Calculations on V$_{2}$CrB (space group Pnma) with DFT-PBE yield a maximum spin magnetic moment on a single atom of 0.000 μB.
With PBEsol+U, we obtain for LaCrO3 (lanthanum chromite) (space group Pnma, No. 62) (magnetic ordering: ferromagnetic) a maximum spin magnetic moment on a single atom of 2.937 μB. As measured, LaCrO3 (Pnma) has an ordered moment of 2.49 μB (powder, for Cr, neutron diffraction).